DFT results

Calculations on Cd5Hg2S7 [I-4m2, No. 119] with PBEsol yield a bulk modulus of 61 GPa. Calculations on CrBaO4 [I4_1/a, No. 88] (at 5 GPa) with HSE06 yield a lattice constant a of 5.223 Å, a lattice constant c of 12.94 Å, a density of 4.767 g/cm³, a mean distance to the nearest neighbour of 1.804 Å, a shortest distance from Ba to its first shell of neighbours of 2.704 Å and a longest distance from Ba to its first shell of neighbours of 2.737 Å. In experiments on CrBaO4 (phase not stated) at ambient pressure, the density is 4.498 g/cm³ (288 K, orthorhombic). With r2SCAN, we obtain for PtAgRbF6 [P312, No. 149] a calculated band gap of 2.44 eV. With HSE06, we obtain for AgNi2Sc3 [P4/mmm, No. 123] a density of states within about 0.2 eV of the Fermi level of 0.464 states/eV per atom. With mBEEF, we obtain for NiPtCoSi3 [Pmm2, No. 25] an energy of formation of -0.30 eV per atom. With r2SCAN+D3(BJ), we obtain for ZrSeTe [C2/m, No. 12] a density of states within about 0.4 eV of the Fermi level of 0.149 states/eV per atom. Calculations on Ta4Ni3 [P6/mmm] with BEEF-vdW yield an energy of formation of -0.19 eV per atom. Calculations on Sr2Cu3O5 [Cmmm] with r2SCAN yield a density of states within about 0.2 eV of the Fermi level of 0.312 states/eV per atom. With HSE06+D3, we obtain for thiourea (CH4N2S) phase VI [Pnma, No. 62] (at 3 GPa) a calculated band gap of 4.23 eV. With M06-SX, we obtain for NbWB2 [Amm2] a density of states within about 0.2 eV of the Fermi level of 0.265 states/eV per atom and a mean Fermi velocity of 8.276 10⁵ m/s. With HSE06, we obtain for CuPdCo4 [Cm, No. 8] a calculated band gap of 0.00 eV. With r2SCAN, we obtain for Hf2MoWO10 [Pm] a mean electron mass of 0.98 electron masses. Calculations on CrV2Si6 [C222, No. 21] ((100) biaxial strain, ε∥ = +3%, ε⊥ = 0) with r2SCAN yield a density of states within about 0.2 eV of the Fermi level of 0.594 states/eV per atom and a mean in-plane stress, positive in tension of 13.35 GPa. Calculations on C4H8N2OS [P2_1/c, No. 14] (at 2 GPa) with r2SCAN+D3(BJ) yield a lowest optical phonon at the zone centre (negative if imaginary) of 60.51 cm⁻¹. Calculations on FeIr4Zn2Sn [P4/mmm] with r2SCAN yield a density of states within about 0.2 eV of the Fermi level of 0.189 states/eV per atom, a spin polarisation near the Fermi level of 21.03 %, a largest spin moment on one atom of 3.477 μB and an orbital moment of the most magnetic element of 0.090 μB. Calculations on Mn4N [Pm-3m] (+0.8% uniaxial strain along [111]) with PBEsol (remark: doubtful) yield a net moment of 0.30 μB per atom. Measurements on unstrained Mn4N (Pm-3m) find a saturation moment per atom of 0.2 μB (0 K). With PBEsol+DMFT, we obtain for AlNiCo2 [P4/mmm, No. 123] a largest lasting moment of a d shell in the paramagnet of 0.729 μB, a largest instantaneous moment of a d shell of 1.544 μB and a mass enhancement of the quasiparticles of 2.113. Calculations on Ag3K2FrSb2 [R-3m, No. 166] (using the FrRb2Ag3Sb2 cell parameters) with PBEsol yield a shear modulus (Hill average) of 9.64 GPa, a Young's modulus (Hill average) of 24.06 GPa, an elastic constant C11 of 26.98 GPa, an elastic constant C12 of 8.24 GPa and an elastic constant C13 of 11.42 GPa. Calculations on Nb2Hf2S7Te [Pm] with r2SCAN+D3(BJ) yield an energy of formation of -1.32 eV per atom. With r2SCAN, we obtain for HgWO4 [I41/a] a volume of 13.2 Å³ per atom. When HgWO4 (C2/c) is measured, the volume is 13.47 Å³/atom (295 K, diffraction). With MACE-MPA-0 (machine-learned potential), we obtain for CoNbW6Ta2 [Amm2, No. 38] a bulk modulus of 284 GPa. With r2SCAN, we obtain for Au2InSb3 [Imm2, No. 44] an energy of formation of -0.03 eV per atom. Calculations on Pd9Fe2Mg [I4/mmm, No. 139] (I4/mmm configuration, 56% heteroatomic pairs) with PBEsol yield a volume of 14.3 Å³ per atom. With MVS, we obtain for NiCu3Te4 [P-43m, No. 215] (using the Cu3ZnTe4 cell parameters) a density of states within about 0.2 eV of the Fermi level of 0.646 states/eV per atom. Calculations on V2Zr3C3N2 [I4/mmm, No. 139] with PBEsol yield an elastic constant C33 of 502.1 GPa, an elastic constant C44 of 142.2 GPa, a Poisson's ratio (Hill average) of 0.230, a longitudinal speed of sound in a polycrystal of 8.580 km/s, a transverse speed of sound in a polycrystal of 5.084 km/s and an elastic Debye temperature of 754.6 K. Calculations on CoFe2Ge [P4/mmm, No. 123] with MACE-MPA-0 (machine-learned potential) yield a shear modulus (Hill average) of 48.27 GPa, a Young's modulus (Hill average) of 132.9 GPa, an elastic constant C11 of 200.9 GPa, an elastic constant C12 of 193.0 GPa, an elastic constant C13 of 145.6 GPa and an elastic constant C33 of 246.6 GPa. Calculations on Sb4Te3 [R-3m, No. 166] ((0001) biaxial strain, ε = -2.25%) with optPBE-vdW yield an energy relative to the unstrained cell of 7.127 meV/atom and a mean in-plane stress, positive in tension of -1.498 GPa. With MACE-MPA-0 (machine-learned potential), we obtain for LiZrPt2 [P4/mmm] (remark: without LO-TO splitting) a top optical phonon of 441 cm⁻¹. With r2SCAN, we obtain for AlGaB4 [Immm] a density of states within about 0.4 eV of the Fermi level of 0.130 states/eV per atom. Calculations on ordered In0.2Ga0.2Al0.6Sb [R3m, No. 160] with r2SCAN yield a calculated smallest direct gap of 0.511 eV. Calculations on Zr3AlN [Cmcm] (-0.8% biaxial strain in the (010) plane) with r2SCAN yield a density of states within about 0.2 eV of the Fermi level of 0.539 states/eV per atom, an energy relative to the unstrained cell of 2.090 meV/atom and a mean in-plane stress, positive in tension of -2.304 GPa. With PBEsol, we obtain for ReNiSn [P-43m] (at 15 GPa) a reflectance at 589 nm of 55.45 %, a refractive index at 589 nm of 3.731, an extinction coefficient at 589 nm of 3.334, a refractive index at 193 nm of 1.539 and an extinction coefficient at 193 nm of 2.562.